formula & space group & case & theory & remark & result & experiment \\
\hline
wurtzite InAs & P63mc, no. 186 & uniaxially strained by -1% along [1-100] & PET-OMAD-S (machine-learned potential) & without LO-TO splitting & top optical phonon 211 cm-1 & InAs (P63mc): highest zone-centre phonon = 217.2 cm⁻¹ (nanostructure, 78 K, Raman scattering) \\
BiSbTe3 & P3m1, no. 156 & - & r2SCAN+D3(BJ) & - & calculated smallest direct gap 0.425 eV & - \\
ZnGeN2 & P-6m2, no. 187 & fixed ZnSiN2 cell & RPBE+D3 & - & density of states within about 0.2 eV of the Fermi level 0.284 states/eV per atom; mean Fermi velocity 4.093 10⁵ m/s & - \\
MgCd2ZnS4 & I-4, no. 82 & - & PET-OMAD-S+D3(BJ) (machine-learned potential) & - & bulk modulus 67 GPa & - \\
Au2BiAsO8 & C2, no. 5 & uniaxially strained by +1% along [100] & HSE06@PBE & - & calculated band gap 2.44 eV & - \\
CdI2-type NiTe2 & - & - & PBE+D3(BJ) & - & density of states within about 0.2 eV of the Fermi level 0.533 states/eV per atom; mean Fermi velocity 6.173 10⁵ m/s; Drude plasma energy (mean over directions) 5.471 eV; Drude plasma energy (in the basal plane) 5.551 eV; Drude plasma energy (along c) 5.307 eV; resistivity times mean free path, ρλ (mean over directions) 12.22 10⁻¹⁶ Ω m² & - \\
Pb2Zn2SSe3 & Pm, no. 6 & - & PBE+SOC & - & hole mass (harmonic mean over directions) 0.295 m_e & - \\
Fe3Co5 & Pmm2, no. 25 & uniaxially strained by -1.5% along [001] & DFT-PBE & - & longest distance from Fe to its first shell of neighbours 2.458 Å; mean transverse strain 0.426 % & - \\
HfTi3O8 & I-42m, no. 121 & - & hybrid DFT (HSE06) & - & calculated smallest direct gap 4.068 eV & - \\
LaLuAl2O6 & P4/mmm, no. 123 & at 6 GPa & optB88-vdW & - & calculated smallest direct gap 3.495 eV & - \\
tetragonal perovskite SrRuO3 & I4/mcm, no. 140 & - & DFT (LDA) & - & net moment 0.17 μB/atom & SrRuO3 (perovskite): saturation moment per atom = 0.32 μB (approximate, ground state) \\
zinc-blende AlAs & F-43m & -1.6% biaxial strain in the (110) plane & DFT-PBE & - & hole mass (harmonic mean over directions) 0.235 m_e; energy relative to the unstrained cell 5.539 meV/atom; mean in-plane stress, positive in tension -2.344 GPa & - \\
HgZnSSe & Pmm2, no. 25 & - & DFT (r2SCAN) & - & elastic Debye temperature 207.9 K & - \\
HgZnSe2 & P63mc, no. 186 & - & vdW-DF2 & - & volume 30.3 Å³/atom & - \\
La4N2Te3 & Pnnm, no. 58 & - & DFT-PBE & - & calculated band gap 0.71 eV & - \\
Pt2GeSi & Pmma, no. 51 & - & PET-OMat-S (machine-learned potential) & - & shear modulus (Hill average) 46.92 GPa; Young's modulus (Hill average) 127.9 GPa & - \\
SnGeO4 & - & 2D form, uniaxially strained by -1.6% along a shortest lattice vector & PET-MAD-S 1.6 (machine-learned potential) & - & lowest optical phonon at the zone centre (negative if imaginary) 125.6 cm⁻¹ & - \\
ZnTe & P63mc, no. 186 & biaxially strained by +1% in the (0001) plane & GLLB-SC & - & calculated smallest direct gap 1.965 eV & unstrained ZnTe (F-43m): band gap = 2.26 eV \\
In2TeSe & - & sheet, -1% biaxial strain in its plane & DFT (r2SCAN) & - & electron affinity 3.67 eV & - \\
NaYF4 & R-3m, no. 166 & uniaxial strain ∥ [0001]: +1.5%, transverse dimensions constant & hybrid DFT (HSE06) & - & calculated smallest direct gap 8.796 eV & - \\
Fe2CoPd & P2/m, no. 10 & - & EAM (force field) & without LO-TO splitting & top optical phonon 277 cm-1 & - \\
LiAsSe2 & R-3m & - & DFT (r2SCAN) & - & mean electron mass 0.18 m_e & - \\
VMoGeSi3 & Amm2 & - & DFT-PBE & - & density of states within about 0.2 eV of the Fermi level 0.370 states/eV per atom & - \\
Mg3Cu2P2S & P4/mmm & - & optB86b-vdW & - & density of states within about 0.2 eV of the Fermi level 0.429 states/eV per atom & - \\